[WC] InAlP2 (space group I-42d), (110) surface, 6.0 Å film: ionization potential = 5.41 eV
[r2SCAN] SiO2 (silicon(IV) oxide) (space group P1): V/N = 17.1 Å^3/atom [experimental value: volume 14.74 Å³/atom (diffraction)]
[SevenNet-l3i5 (machine-learned potential)] CsGaCl3 (space group P-1) (remark: without LO-TO splitting): maximum zone-center phonon frequency (no LO-TO splitting) = 326 cm^-1
[r2SCAN] Ir3Ni(1 1 0) surface (space group P4/mmm), 3.8-Å-thick slab: D(E) averaged from about 0.2 eV below to about 0.2 eV above EF = 1.775 states/eV per atom